At the PBEsol level, InSbSe3 (space group R3m) (at 8 GPa) shows a density of states within about 0.2 eV of the Fermi level of 0.368 states/eV per atom.
At the PBE level, Na2AgSn (space group P63/mmc) (+2.25% uniaxial strain along [0001], other dimensions held) shows a density of states within about 0.2 eV of the Fermi level of 0.547 states/eV per atom, an energy relative to the unstrained cell of 0.859 meV/atom and a uniaxial stress, positive in tension of 0.579 GPa.
According to PBE, LaNi4Cu2Al6 (space group Immm) has a volume of 14 Å³ per atom.
At the RPBE level, Pb3HfZr2O9 (space group P4/mmm) shows a computed band gap of 2.5 eV.
According to HSE06@PBE, cristobalite-like boron phosphate has a computed band gap of 9.6 eV.
According to WC, LuScSi2O7 (space group C2/m) (C2 order with 67% unlike pairs) (remark: doubtful: it includes the strain energy of another functional's geometry) has a formation energy of -3.2 eV per atom.
According to PBE0, CsSbI4 (space group Cmmm) has a computed band gap of 2.7 eV.
According to PBE, ordered Zr0.5Ti0.5H2 (space group C2/m) (-2% biaxial strain in the (001) plane) has a longest distance from Zr to its first shell of neighbours of 2.111 Å and a strain normal to the (001) plane of 3.289 %.
At the MACE-MPA-0 (machine-learned potential) level, Ce2CoAgIn (space group Pmc21) (+1% biaxial strain in the (100) plane) shows an energy relative to the unstrained cell of 1.088 meV/atom and a mean in-plane stress, positive in tension of 0.760 GPa.
According to PBE, SnSeTe (space group P3m1) (on the lattice of PtSeTe) has a density of states within about 0.2 eV of the Fermi level of 0.373 states/eV per atom and a mean Fermi velocity of 9.719 10⁵ m/s.
According to PBEsol, Hf2ZrMoN4 (space group P4mm) has a density of states within about 0.2 eV of the Fermi level of 0.479 states/eV per atom.
According to PBE, MgZnSSe (space group P3m1) (-1% biaxial strain in the (0001) plane) has a hole mass (harmonic mean over directions) of 0.435 m_e, an energy relative to the unstrained cell of 1.688 meV/atom and a mean in-plane stress, positive in tension of -1.088 GPa.
At the PBE level, Mg3CdTe4 (space group P-43m) shows a lattice constant a of 6.535 Å, a density of 4.140 g/cm³, a mean distance to the nearest neighbour of 2.824 Å, a shortest distance from Cd to its first shell of neighbours of 2.868 Å and a longest distance from Cd to its first shell of neighbours of 2.868 Å.
According to HSE06@PBE, potassium telluride (space group Fm-3m) has a computed smallest direct gap of 2.898 eV.
At the GFN1-xTB (tight binding) level, Si (space group C2/m) (-0.8% biaxial strain in the (001) plane) shows a lowest optical phonon at the zone centre (negative if imaginary) of 87.39 cm⁻¹.
At the AM05 level, ordered PbSe0.5Te0.5 (space group R-3m) (at 2 GPa) shows a computed band gap of 0.5 eV. Measurements on PbSe0.5Te0.5 (alloy, Fm-3m) at ambient pressure find a band gap of 0.3 eV (300 K, optical gap).
According to PBE, Al2PAs (space group P-4m2) (+4.5% shear strain between [100] and [001]) (remark: without LO-TO splitting) has a highest zone-center phonon of 408 cm⁻¹.
According to LDA, NaAu3S2 (space group Fd-3m) has a density of 9.726 g/cm³, a mean distance to the nearest neighbour of 2.475 Å, a lattice constant a of 12.28 Å and a mean distance from the Au site to its 2 nearest neighbours of 2.378 Å.
According to SevenNet-0+D3(BJ) (machine-learned potential), ZnGeN2 (space group R3m) has a formation energy of -0.2 eV per atom.
At the PBEsol level, CaCu5-type LaCu5 shows a volume of 15 Å³ per atom.
According to PET-OMAD-S (machine-learned potential), a sheet of TaWMoS6 (-1.2% biaxial strain in its plane) (remark: without LO-TO splitting) has a highest zone-center phonon of 440 cm⁻¹.
According to PBE+U, Cs6Mn2O7 (space group P21/c) has a computed gap between filled and empty bands at the mesh's k-points, which can be wider than the band gap (0 if under 0.1 eV) of 1.35 eV.
According to WC, RbFeTe2 (space group C2/c) (+1.5% biaxial strain in the (100) plane) has a computed band gap of 0.3 eV.
According to HSE06, a sheet of nickel chloride has an ionization energy of 8.0 eV.
At the r²SCAN level, copper metasilicate (space group Imm2) shows a density of 5.390 g/cm³, a mean distance to the nearest neighbour of 1.810 Å, a lattice constant a of 2.711 Å, a lattice constant b of 10.82 Å, a lattice constant c of 5.867 Å and a mean distance from the Cu site to its 4 nearest neighbours of 2.003 Å.
According to PET-OMat-S (machine-learned potential), CuIn2SnO6 (space group P-6m2) (at 5 GPa) has a volume of 13 Å³ per atom.
At the PBEsol level, In2Al3N2As3 (space group R3m) shows a density of states within about 0.2 eV of the Fermi level of 0.086 states/eV per atom.
At the TPSS level, AgAl (space group P-6m2) (-1% biaxial strain in the (0001) plane) shows a volume of 16 Å³ per atom. When unstrained AgAl (R-3m) is measured, the volume is 17.18 Å³/atom (diffraction).
At the HSE06@PBE level, Sr2PtSeO6 (space group C2/m) shows a computed band gap of 3.7 eV.
According to PBE+D3(BJ), VNb3S4Se4 (space group P-3m1) (+1% biaxial strain in the (0001) plane) has a lattice constant a of 3.376 Å, a lattice constant c of 23.41 Å, a density of 5.559 g/cm³, a mean distance to the nearest neighbour of 2.496 Å, a shortest distance from Se to its first shell of neighbours of 2.489 Å and a longest distance from Se to its first shell of neighbours of 2.595 Å.
According to rev-vdW-DF2, Mn2AsBr (space group R3m) has a formation energy of -0.1 eV per atom.
At the r²SCAN level, Ti4FeS8 (space group C2/m) (at 10 GPa) shows a longest distance from Ti to its first shell of neighbours of 2.417 Å and a change in volume of -9.430 %.